Sr8MgAl3Nb4O24 (No. 83); r2SCAN; magnetic moment: 0.00 μB per atom
Cs2NaYH3F3 (R-3m); r2SCAN; magnetic moment: 0.00 μB per atom
KB3CN2 (No. 38); r2SCAN; magnetic moment: 0.00 μB per atom
KNiO2 (No. 122); r²SCAN+U; magnetic moment: 0.00 μB per atom
Cs2PdI4 (No. 123); r²SCAN+rVV10; magnetic moment: 0.00 μB per atom
Ti4W8Au3 (No. 139); r2SCAN; magnetic moment: 0.00 μB per atom
PbSnP4N8 (No. 7); r²SCAN+rVV10; magnetic moment: 0.00 μB per atom
ThRh2As (No. 62); r²SCAN+rVV10; magnetic moment: 0.00 μB per atom
LuB3C3 (No. 189); r²SCANh; magnetic moment: 0.00 μB per atom
In5Ga2AlAs8 (No. 81); HSE06; magnetic moment: 0.00 μB per atom
HfZn (Pm-3m); r2SCAN; magnetic moment: 0.00 μB per atom
calcium iridate (No. 148); r2SCAN (remark: the magnetic order is undecided); magnetic moment: 0.00 μB per atom; vs experiment: CaIrO3 (Cmcm): saturation moment per atom 0.008 μB (polycrystal, 5 K, SQUID magnetometry)
Co2Si-type distrontium germanide; r2SCAN; magnetic moment: 0.00 μB per atom
Ti3C2As (No. 194); r2SCAN; magnetic moment: 0.00 μB per atom
Pt5Cd2AlSi7 (No. 160); r2SCAN; magnetic moment: 0.00 μB per atom
Ti2BC (No. 11); r2SCAN; magnetic moment: 0.00 μB per atom
ReRuOs2 (No. 63); r2SCAN; magnetic moment: 0.00 μB per atom
GaRhO3 (No. 12); HSE06; magnetic moment: 0.00 μB per atom
AcNbO4 (No. 13); PBEsol; magnetic moment: 0.00 μB per atom
Nd12ScMg45 (R-3m); r2SCAN (remark: 4f moments left out; the magnetic order is undecided); magnetic moment: 0.03 μB per atom
UB6O12 (No. 148); r²SCAN+rVV10; magnetic moment: 0.00 μB per atom
Ca14Ti13H4O38 (No. 6); r²SCAN+U; magnetic moment: 0.00 μB per atom
Ti4Cu15O (No. 147); r2SCAN; magnetic moment: 0.00 μB per atom
BaLaAlTiO6 (No. 216); r2SCAN; magnetic moment: 0.00 μB per atom
AcOI (P4/nmm); r²SCAN+rVV10; magnetic moment: 0.00 μB per atom
Tl4SnS3 (No. 130); r2SCAN; magnetic moment: 0.00 μB per atom
SrO2·8H2O (No. 13); r2SCAN; magnetic moment: 0.00 μB per atom
Ca9ReO9 (No. 129); r2SCAN; magnetic moment: 0.00 μB per atom
AgNiF3 (No. 62); r2SCAN; magnetic moment: 0.00 μB per atom
K2PbSnCl6 (P21/c); r²SCAN+rVV10; magnetic moment: 0.00 μB per atom
Y2Co3Si6 (No. 164); r2SCAN; magnetic moment: 0.00 μB per atom
LaPtGa6 (No. 123); r2SCAN; magnetic moment: 0.00 μB per atom